First-principles data

ordered Hg0.75Zn0.25Te in Pm was studied in Stillinger-Weber (force field) (remark: without LO-TO splitting), where its ω_max(Γ) equals 255 cm⁻¹. MgNiCuZn in F-43m (at 2.5 GPa) was studied in HSE06 (remark: without LO-TO splitting), where its ω_max(Γ) equals 308 cm⁻¹. LiCu2BiS4 in I-42m was studied in r2SCAN (remark: without LO-TO splitting), where its ω_max(Γ) equals 406 cm⁻¹. Within r2SCAN, GaO (gallium(II) oxide) in Imm2 (+1% uniaxial strain along [010], other dimensions held) (remark: without LO-TO splitting) is found to have an ω_max(Γ) of 643 cm⁻¹. Within PET-MAD-S 1.6 (machine-learned potential), NiGe (nickel monogermanide) in P2_13 (remark: without LO-TO splitting) is found to have an ω_max(Γ) of 253 cm⁻¹. Within HISS, BaSrZn in F-43m (remark: without LO-TO splitting) is found to have an ω_max(Γ) of 94 cm⁻¹. RbAgH2Cl4 in I222 (on the lattice of RbAgH2Br4) was studied in PBEsol (remark: without LO-TO splitting), where its ω_max(Γ) equals 888 cm⁻¹. Within HSE06, PbLa2SnO6 in R3 (remark: without LO-TO splitting) is found to have an ω_max(Γ) of 589 cm⁻¹. Within r2SCAN, In2Ga2PSb3 in Cm (at 4.5 GPa) (remark: without LO-TO splitting) is found to have an ω_max(Γ) of 364 cm⁻¹. Cu3Au-type TiPt3 (-1% uniaxial strain along [111]) was studied in EAM (force field) (remark: without LO-TO splitting), where its ω_max(Γ) equals 248 cm⁻¹. YInSc2Ga2N6 in Cm was studied in r2SCAN (remark: without LO-TO splitting), where its ω_max(Γ) equals 719 cm⁻¹. Ag5Cu3 in P4/mmm (+1.5% uniaxial strain along [110]) was studied in r2SCAN (remark: without LO-TO splitting), where its ω_max(Γ) equals 230 cm⁻¹. Within HSE06, Pd7Ga in Fm-3m (remark: without LO-TO splitting) is found to have an ω_max(Γ) of 241 cm⁻¹. beta-PbO2 in P42/mnm (+1.5% biaxial strain in the (110) plane, other dimensions held) was studied in r2SCAN (remark: without LO-TO splitting), where its ω_max(Γ) equals 608 cm⁻¹. As measured, unstrained PbO2 (P42/mnm) has a highest zone-centre phonon of 653 cm⁻¹ (Raman). Within PET-OMAD-S (machine-learned potential), Sc3S in Cmcm (remark: without LO-TO splitting) is found to have an ω_max(Γ) of 295 cm⁻¹. BaCd5 in P6/mmm was studied in HSE06 (remark: without LO-TO splitting), where its ω_max(Γ) equals 146 cm⁻¹. GaAlO3 in R3c was studied in PET-OMAD-S (machine-learned potential) (remark: without LO-TO splitting), where its ω_max(Γ) equals 691 cm⁻¹. Within rVV10, TaN2F4 in P-1 (-3% uniaxial strain along [001]) (remark: without LO-TO splitting) is found to have an ω_max(Γ) of 2320 cm⁻¹. RbNaTl2BrCl3 in Pm was studied in PBEsol (remark: without LO-TO splitting), where its ω_max(Γ) equals 159 cm⁻¹. Ta2WNb2C5 in P3m1 was studied in PBEsol (remark: without LO-TO splitting), where its ω_max(Γ) equals 707 cm⁻¹. Zr3CuAu2Ga3Sn3 in P-1 (-3% biaxial strain in the (010) plane) was studied in PBEsol (remark: without LO-TO splitting), where its ω_max(Γ) equals 243 cm⁻¹. KGe2H3O5 in P1 was studied in r2SCAN (remark: without LO-TO splitting), where its ω_max(Γ) equals 3712 cm⁻¹. Within r2SCAN+D3(BJ)-ATM, BaCdH2O2F2 in Pm (remark: without LO-TO splitting) is found to have an ω_max(Γ) of 3572 cm⁻¹. Within PET-OMat-S (machine-learned potential), CsPbCO3F in P-6m2 (+1.5% biaxial strain in the (0001) plane) (remark: without LO-TO splitting) is found to have an ω_max(Γ) of 1378 cm⁻¹. Measurements on unstrained CsPbCO3F (P-6m2) find a highest zone-centre phonon of 1407 cm⁻¹ (vibrational spectroscopy).